Simulation summary

HSEsol run on orthorhombic Cd₂In₂S₈Zn₃ (No. 22), -1.2% biaxial strain in the (001) plane finished: calculated lowest direct band-gap energy E_dir = 2.318 eV, strain energy = 1.471 meV atom⁻¹, mean biaxial stress (tension positive) = -0.885 GPa
DFT (LDA) run on ferroelectric lithium niobate (No. 161), -1% biaxial strain in the (0001) plane finished: calculated lowest direct band-gap energy E_dir = 3.597 eV [experiment: unstrained LiNbO3 (R3c): smallest direct gap 4.3 eV (single crystal, 298 K, direct transition)]
DFT-HSE06 run on cubic AuInLiY (No. 216) finished: calculated lowest direct band-gap energy E_dir = 1.264 eV
HISS+SOC run on tetragonal platinum(II) sulfide (PtS) (No. 84) finished: calculated lowest direct band-gap energy E_dir = 1.909 eV [experiment: PtS (P42/mmc): optical gap 0.8 eV (300 K, direct)]
N12-SX run on tetragonal IrO₄Ta (No. 109) finished: calculated lowest direct band-gap energy E_dir = 2.538 eV
OFR2 run on CaCd2Zn2Te5 (R3m) finished: calculated lowest direct band-gap energy E_dir = 0.885 eV
DFT-HSE06 run on orthorhombic Mg₂STe (No. 31), at 1.5 GPa finished: calculated lowest direct band-gap energy E_dir = 2.891 eV
DFT-PBEsol run on orthorhombic MgSe₂TeZn₂ (No. 36) finished: calculated lowest direct band-gap energy E_dir = 1.058 eV
DFT-HSE06 run on rhombohedral S₃SeTeZn₅ (No. 160), +3% biaxial strain in the (10-10) plane finished: calculated lowest direct band-gap energy E_dir = 0.741 eV, strain energy = 14.43 meV atom⁻¹, mean biaxial stress (tension positive) = 3.361 GPa
DFT-HSE06 run on Zn2GeSiN4 (Pm) finished: calculated lowest direct band-gap energy E_dir = 2.032 eV
HSE06+D3 run on β-indium monoselenide, +1% uniaxial strain along [1-100] finished: calculated lowest direct band-gap energy E_dir = 1.194 eV, strain energy = 0.540 meV atom⁻¹, σ_uniaxial (tensile > 0) = 0.578 GPa [experiment: unstrained InSe (P63/mmc): band gap 1.27 eV (300 K, optical absorption)]
DFT-HSE06 run on rhombohedral AlBGa₃P₅ (No. 160) finished: calculated lowest direct band-gap energy E_dir = 1.614 eV
PBEsol+SOC run on rhombohedral GePbSeTe (No. 160), on the lattice of PbSnSeTe finished: calculated lowest direct band-gap energy E_dir = 0.456 eV
DFT-HSE06 run on tetragonal Al₄BP₅ (No. 119) finished: calculated lowest direct band-gap energy E_dir = 1.807 eV
HSE12s run on hexagonal FrTe₂Y (No. 194) finished: calculated lowest direct band-gap energy E_dir = 2.483 eV
DD-RSH-CAM run on monoclinic C₂Cl₄S₂ (No. 14), at 3 GPa finished: calculated lowest direct band-gap energy E_dir = 5.269 eV